Simulation summary

Within PET-MAD-S 1.6 (machine-learned potential), trigonal molybdenum niobium nitride MoNb2N3 (P-3m1) (remark: doubtful: it relaxed to a cell whose proportions differ from the given one's by over 8%) is found to have an average volume per atom of 10.6 Å^3/atom.
HfTaC2 (R-3m) (+2.4% uniaxial strain along [1-100]) was studied in PET-OMAD-S (machine-learned potential), where its average volume per atom equals 11.6 Å^3/atom.
Within DFT-PBEsol, tetragonal TiBaO2S (P4/mmm) (P = 5 GPa) is found to have an average volume per atom of 15.3 Å^3/atom.
Within DFT-PBEsol, MnFeNi6 (Fm-3m) is found to have an average volume per atom of 10.7 Å^3/atom.
tetragonal Y2GeMoS8 (I-4m2) ((001)-plane biaxial strain: -2%) was studied in PET-OMat-S (machine-learned potential), where its average volume per atom equals 24.6 Å^3/atom.
trigonal TiZrS2Se2 (P3m1) ((0001)-plane biaxial strain: -1.5%) was studied in PBE+D3(BJ), where its average volume per atom equals 20.7 Å^3/atom.
Within PBE+U, hexagonal GeMnFe3O7 (P63) is found to have an average volume per atom of 11.6 Å^3/atom.
FeSi-type ruthenium monosilicide (P213) was studied in CHGNet 0.3.0 (machine-learned potential), where its average volume per atom equals 13.1 Å^3/atom.
monoclinic intermetallic PdCu5 (C2/m) ((010)-plane biaxial strain: +0.8%) was studied in DFT-PBE, where its average volume per atom equals 12.8 Å^3/atom.
Within DFT-PBEsol, BaZrO2Cl2 (P4mm) (at 4 GPa) is found to have an average volume per atom of 17.2 Å^3/atom.
Within GFN1-xTB (tight binding), trigonal Ge5Si3 (P3m1) is found to have an average volume per atom of 23.5 Å^3/atom.
Within PET-OMat-S (machine-learned potential), rhombohedral barium lanthanum tantalum oxide Ba2LaTaO6 (R-3) ((0001)-plane biaxial strain: -1%) is found to have an average volume per atom of 16.4 Å^3/atom.
Within PET-MAD-S 1.6 (machine-learned potential), trigonal La2Au2GePb (P3m1) is found to have an average volume per atom of 25.8 Å^3/atom.
orthorhombic vanadium niobium oxide VNbO4 (Pmmm) ((001)-plane biaxial strain: +0.5%) was studied in DFT-PBE, where its average volume per atom equals 11.3 Å^3/atom.
Within DFT-PBE, cubic GeSnO4 (F-43m) is found to have an average volume per atom of 25.1 Å^3/atom.
When unstrained CdTe (F-43m) is measured, the volume is 34.01 Å³/atom (diffraction). rock-salt CdTe (Fm-3m) (+1% biaxial strain in the (001) plane) was studied in DFT (r2SCAN), where its average volume per atom equals 28.6 Å^3/atom.
When HgTe (F-43m) is measured, the volume is 34.01 Å³/atom (diffraction). hexagonal mercuric telluride (HgTe) (P63mc) was studied in DFT (LDA), where its average volume per atom equals 34.4 Å^3/atom.
Within MACE-MPA-0 (machine-learned potential), orthorhombic intermetallic FeCoNi (Imm2) ((001)-plane biaxial strain: +3%) is found to have an average volume per atom of 11.7 Å^3/atom.
orthorhombic intermetallic V3Mn (Cmmm) was studied in DFT-PBE, where its average volume per atom equals 12.6 Å^3/atom.
Within DFT-PBE, orthorhombic cadmium germanium arsenide (CdGeAs2) (Aem2) is found to have an average volume per atom of 26.5 Å^3/atom.
LaNiAg (P-62m) was studied in PET-OMat-S (machine-learned potential), where its average volume per atom equals 21.1 Å^3/atom.
rhombohedral barium hafnium selenide Ba2Hf7Se16 (R-3) was studied in SevenNet-l3i5+D3(BJ) (machine-learned potential), where its average volume per atom equals 25.5 Å^3/atom.
LiCuCl2 (R-3m) (at 12 GPa) was studied in PW91, where its average volume per atom equals 14.3 Å^3/atom.
ZrTe2 (P-3m1) (+1% biaxial strain in the (0001) plane) was studied in PBE+D3(BJ), where its average volume per atom equals 28.8 Å^3/atom.